| formula | symmetry | system | theory | remark | result | observed |
|---|---|---|---|---|---|---|
| Pd | Fm-3m | - | GFN1-xTB (tight binding) | - | VRH shear modulus G 8.47 GPa; VRH-averaged elastic modulus E 24.95 GPa; C11 151.0 GPa; C12 148.4 GPa; C44 22.55 GPa; ν_VRH 0.472 | shear modulus 44 GPa (ultrasonic pulse-echo overlap), Young's modulus 123 GPa (polycrystal, conventional grain size), C11 226 GPa (fcc, single crystal, 298 K), C12 176 GPa (cubic, single crystal), C44 71.73 GPa (fcc, single crystal, 300 K, adiabatic), Poisson's ratio 0.393 (polycrystal, static optical interferometry) |
| fcc Fe | #225 | - | SevenNet-l3i5 (machine-learned potential) | not the ground state | VRH shear modulus G 68.81 GPa; VRH-averaged elastic modulus E 173.9 GPa; C11 139.4 GPa; C12 114.5 GPa; C44 174.3 GPa; ν_VRH 0.264 | Young's modulus 120 GPa (austenite (fcc), 1185 K, dynamic technique), C11 154 GPa (γ (fcc), single crystal, 1428 K, adiabatic, approximate), C12 122 GPa (γ (fcc), single crystal, 1428 K, adiabatic, approximate), C44 77 GPa (fcc, 1428 K); Fe (α, bcc, Im-3m): shear modulus 84 GPa, Poisson's ratio 0.29 |
| Al2AsSb | P-4m2 | - | PET-OMAD-S+D3(BJ) (machine-learned potential) | - | VRH shear modulus G 32.55 GPa; VRH-averaged elastic modulus E 83.18 GPa; C11 111.5 GPa; C12 26.36 GPa; C13 48.58 GPa; C33 91.53 GPa | - |
| orthorhombic O6Pb2SnTi | #38 | - | SevenNet-l3i5 (machine-learned potential) | - | VRH shear modulus G 28.50 GPa; VRH-averaged elastic modulus E 74.16 GPa; ν_VRH 0.301; polycrystalline longitudinal sound velocity 3.656 km s⁻¹; transverse sound velocity vt of the polycrystalline aggregate 1.951 km s⁻¹; Debye characteristic temperature from elastic data 263.0 K | - |
| trigonal C2HfSi | #156 | - | SevenNet-l3i5 (machine-learned potential) | - | VRH shear modulus G 52.25 GPa; VRH-averaged elastic modulus E 141.9 GPa; C11 270.8 GPa; C12 115.2 GPa; C13 105.6 GPa; C33 304.6 GPa | - |
| monoclinic AlCu2O4Sc | #10 | - | SevenNet-l3i5+D3(BJ) (machine-learned potential) | - | VRH shear modulus G 54.66 GPa; VRH-averaged elastic modulus E 147.1 GPa; ν_VRH 0.346; polycrystalline longitudinal sound velocity 6.928 km s⁻¹; transverse sound velocity vt of the polycrystalline aggregate 3.365 km s⁻¹; Debye characteristic temperature from elastic data 501.5 K | - |
| monoclinic HILi6S2 | #5 | - | MACE-MPA-0 (machine-learned potential) | - | VRH shear modulus G 12.65 GPa; VRH-averaged elastic modulus E 32.77 GPa | - |
| GaN | - | - | PBEsol | - | VRH shear modulus G 108.2 GPa; VRH-averaged elastic modulus E 272.6 GPa; C11 346.2 GPa; C12 127.4 GPa; C13 91.78 GPa | shear modulus 118 GPa, Young's modulus 295 GPa (nanoindentation), C11 390 GPa (single crystal, 300 K), C12 145 GPa (wurtzite), C13 106 GPa (wurtzite, single crystal, bulk) |
| cubic PdSnTh | #216 | - | AM05 | - | VRH shear modulus G 45.09 GPa; VRH-averaged elastic modulus E 118.8 GPa; C11 186.1 GPa; C12 69.17 GPa; C44 37.87 GPa | - |
| orthorhombic GeSi | #44 | - | MACE-MPA-0 (machine-learned potential) | - | VRH shear modulus G 44.07 GPa; VRH-averaged elastic modulus E 111.5 GPa; ν_VRH 0.265; empirically predicted hardness HV 6.654 GPa; polycrystalline longitudinal sound velocity 5.979 km s⁻¹; transverse sound velocity vt of the polycrystalline aggregate 3.383 km s⁻¹ | - |
| rhombohedral Al2O3 | #148 | - | PBEsol | - | VRH shear modulus G 130.6 GPa; VRH-averaged elastic modulus E 321.0 GPa; relative energy E_rel (reference: C2/m structure) 36.28 meV atom⁻¹; ν_VRH 0.229; polycrystalline longitudinal sound velocity 9.953 km s⁻¹ | Al2O3 (R-3c): Poisson's ratio 0.24 (cutting tool ceramic); Al2O3 (phase not stated): shear modulus 160 GPa (298 K), Young's modulus 400 GPa (fiber); Al2O3 (sapphire, R-3c): longitudinal speed of sound 11000 m/s (single crystal) |
| orthorhombic Si2TaZr | #26 | - | MACE-MPA-0 (machine-learned potential) | - | VRH shear modulus G 101.2 GPa; VRH-averaged elastic modulus E 254.1 GPa | - |
| orthorhombic CsInSeTe | #69 | - | PET-OMAD-S (machine-learned potential) | - | VRH shear modulus G 10.90 GPa; VRH-averaged elastic modulus E 27.27 GPa; ν_VRH 0.251; polycrystalline longitudinal sound velocity 2.472 km s⁻¹; transverse sound velocity vt of the polycrystalline aggregate 1.426 km s⁻¹; Debye characteristic temperature from elastic data 143.8 K | - |
| MgS | F-43m | - | r²SCAN | - | VRH shear modulus G 21.12 GPa; VRH-averaged elastic modulus E 56.73 GPa; C11 75.25 GPa; C12 52.55 GPa; C44 31.99 GPa | - |
| Si5C3Ge2 | R3m | - | PET-MAD-S 1.6 (machine-learned potential) | - | VRH shear modulus G 78.25 GPa; VRH-averaged elastic modulus E 196.0 GPa; C11 213.3 GPa; C12 55.57 GPa; C13 91.47 GPa; C33 324.2 GPa | - |
| tetragonal LaMg5Y4 | #123 | - | PET-OMAD-S (machine-learned potential) | - | VRH shear modulus G 18.13 GPa; VRH-averaged elastic modulus E 47.06 GPa; C11 46.99 GPa; C12 34.13 GPa; C13 35.36 GPa; C33 45.84 GPa | - |
| InGa2SbAs2 | P3m1 | - | PBE | - | VRH shear modulus G 28.93 GPa; VRH-averaged elastic modulus E 72.70 GPa; C11 91.74 GPa; C12 31.24 GPa; C13 24.61 GPa; C33 103.8 GPa | - |
| trigonal Au3Cu5Sn8 | #164 | - | SevenNet-0 (machine-learned potential) | - | VRH shear modulus G 15.28 GPa; VRH-averaged elastic modulus E 42.95 GPa; C11 93.76 GPa; C12 74.59 GPa; C13 60.83 GPa; C33 103.7 GPa | - |
| tetragonal O3SrZr | #127 | - | rigid-ion Morse (force field) | - | VRH shear modulus G 98.87 GPa; VRH-averaged elastic modulus E 246.7 GPa; relative energy E_rel (reference: Pnma structure) 6.22 meV atom⁻¹; ν_VRH 0.248; polycrystalline longitudinal sound velocity 7.433 km s⁻¹; transverse sound velocity vt of the polycrystalline aggregate 4.305 km s⁻¹ | O3SrZr (Pnma): Poisson's ratio 0.25; O3SrZr (perovskite, Pnma): Young's modulus 170 GPa |
| orthorhombic N2NbTa | #44 | - | PET-OMAD-S (machine-learned potential) | - | VRH shear modulus G 193.9 GPa; VRH-averaged elastic modulus E 479.9 GPa; ν_VRH 0.237; polycrystalline longitudinal sound velocity 6.923 km s⁻¹; transverse sound velocity vt of the polycrystalline aggregate 4.064 km s⁻¹; Debye characteristic temperature from elastic data 609.2 K | - |
| trigonal CuGaS2 | #156 | - | PET-OMAD-S (machine-learned potential) | - | VRH shear modulus G 26.32 GPa; VRH-averaged elastic modulus E 70.91 GPa; C11 112.5 GPa; C12 69.73 GPa; C13 45.06 GPa; C33 152.2 GPa | - |
| Ga3AlP4 | P-4m2 | - | PET-MAD-S 1.6 (machine-learned potential) | - | VRH shear modulus G 48.85 GPa; VRH-averaged elastic modulus E 121.4 GPa; C11 153.3 GPa; C12 25.95 GPa; C13 56.80 GPa; C33 122.8 GPa | - |
| hexagonal Ge3Hf3N8 | #174 | - | PET-OMat-S (machine-learned potential) | - | VRH shear modulus G 35.31 GPa; VRH-averaged elastic modulus E 97.73 GPa; C11 188.5 GPa; C12 128.9 GPa; C13 91.61 GPa; C33 262.8 GPa | - |
| calcite-type AlBO3 | R-3c | - | PBEsol | - | VRH shear modulus G 143.2 GPa; VRH-averaged elastic modulus E 352.1 GPa; C11 506.8 GPa; C12 145.4 GPa; C13 93.71 GPa | - |
| Mg2SnSiO6 | Cc | - | MACE-MPA-0 (machine-learned potential) | - | VRH shear modulus G 48.04 GPa; VRH-averaged elastic modulus E 120.7 GPa; ν_VRH 0.257; polycrystalline longitudinal sound velocity 6.031 km s⁻¹; transverse sound velocity vt of the polycrystalline aggregate 3.451 km s⁻¹; Debye characteristic temperature from elastic data 498.7 K | - |
| B2 TaW | - | - | EAM (force field) | - | VRH shear modulus G 103.2 GPa; VRH-averaged elastic modulus E 271.1 GPa; C11 352.4 GPa; C12 188.1 GPa; C44 120.1 GPa; ν_VRH 0.314 | - |
| CuAu-ordered GaInSb2 | - | - | PET-MAD-S 1.6 (machine-learned potential) | - | VRH shear modulus G 23.90 GPa; VRH-averaged elastic modulus E 60.76 GPa; C11 79.79 GPa; C12 18.61 GPa; C13 33.93 GPa; C33 65.98 GPa | - |
| cubic BrH4N | #215 | - | PET-OMat-S (machine-learned potential) | - | VRH shear modulus G 9.55 GPa; VRH-averaged elastic modulus E 25.40 GPa; C11 40.07 GPa; C12 17.20 GPa; C44 8.47 GPa; ν_VRH 0.330 | - |
| tetragonal HfN2Zr | #123 | - | SevenNet-0 (machine-learned potential) | - | VRH shear modulus G 98.57 GPa; VRH-averaged elastic modulus E 263.6 GPa; C11 394.5 GPa; C12 248.2 GPa; C13 166.7 GPa; C33 476.0 GPa | - |
| trigonal Ba3Hf2O9Zr | #164 | - | PBEsol | - | VRH shear modulus G 103.2 GPa; VRH-averaged elastic modulus E 256.7 GPa; C11 299.3 GPa; C12 94.97 GPa; C13 107.2 GPa | - |
| tetragonal Cr2N2NbW | #99 | - | PET-OMat-S (machine-learned potential) | - | VRH shear modulus G 136.2 GPa; VRH-averaged elastic modulus E 355.1 GPa; C11 482.7 GPa; C12 342.9 GPa; C13 146.0 GPa; C33 504.4 GPa | - |
| cubic O3PbTi | #221 | in the PbHfO3 lattice | PET-OMat-S (machine-learned potential) | - | VRH shear modulus G 55.37 GPa; VRH-averaged elastic modulus E 138.2 GPa; C11 136.7 GPa; C12 68.49 GPa; C44 76.60 GPa; ν_VRH 0.248 | unstrained O3PbTi (P4mm): Young's modulus 81 GPa (298 K); unstrained O3PbTi (cubic paraelectric, Pm-3m): C11 234 GPa (783 K), C44 62 GPa (783 K); unstrained O3PbTi (perovskite, P4mm): Poisson's ratio 0.2 (ceramic, approximate) |